Na3BiO4 (space group No. 13), neutral O vacancy (4-fold site), supercell size: 32 atoms / HSE06+D3(BJ) (remark: doubtful) / calculated widest gap near the Fermi level: 1.501 eV; vs measured: undoped Na3BiO4 (monoclinic, P2/c): band gap = 2.61 eV (powder)
Ga4AlAs5 (space group I-4), neutral As vacancy (next to 4 Ga), 30-atom cell / DFT-PBEsol / calculated widest gap near the Fermi level: 0.353 eV / calculated gap between filled and empty levels: 0.000 eV; vs measured: Al0.2Ga0.8As (alloy, F-43m): band gap = 1.76 eV (film, low temperature, -400 mV bias, photocurrent onset)
ZrSiC2 (space group P3m1), Bi substituting for Si (site 3 of 3), 1 in 9 / DFT-PBEsol / calculated widest gap near the Fermi level: 0.731 eV / calculated gap between filled and empty levels: 0.000 eV
Cs2Mg2Br3I3 (space group P-6m2) / DFT-PBE / calculated widest gap near the Fermi level: 3.624 eV / calculated gap between filled and empty levels: 3.624 eV
In2AlPAs2 (space group Cm), neutral As-on-Al antisite, 30-atom cell / HSEsol / calculated widest gap near the Fermi level: 1.296 eV / calculated gap between filled and empty levels: 1.296 eV
ordered Ge0.5Si0.5C (space group No. 156), neutral Si interstitial, supercell size: 36 atoms / DFT-PBE (remark: doubtful) / calculated widest gap near the Fermi level: 0.341 eV
WZ InP, neutral In vacancy, supercell size: 36 atoms / BLYP (remark: doubtful: the moment doesn't fit the electron count, so bands are partly filled on this k-mesh) / calculated widest gap near the Fermi level: 0.452 eV / calculated gap between filled and empty levels: 0.000 eV; vs measured: InP (P63mc): band gap = 1.42 eV (nanostructure, 300 K, photoluminescence)
Cd6SSe5 (space group No. 156) / HSE06@PBE / calculated widest gap near the Fermi level: 1.337 eV / calculated gap between filled and empty levels: 1.337 eV
Sc2AlN3 (space group P-3m1), Zn substituting for Al, 1 in 4 / DFT-PBE / calculated widest gap near the Fermi level: 0.623 eV / calculated gap between filled and empty levels: 0.000 eV
Suzuki phase Na6CdCl8 / vdW-DF / calculated widest gap near the Fermi level: 4.427 eV / calculated gap between filled and empty levels: 4.427 eV
ordered MoS0.5Se1.5 (space group No. 156), P-on-S substitution, 1/4 substitution / GFN1-xTB (tight binding) (remark: doubtful: it relaxed to a cell whose proportions differ from the given one's by over 8%) / calculated widest gap near the Fermi level: 0.564 eV / calculated gap between filled and empty levels: 0.000 eV
ordered WS0.5Se1.5 (space group No. 156) / DFT-HSE06 / calculated widest gap near the Fermi level: 1.427 eV / calculated gap between filled and empty levels: 1.427 eV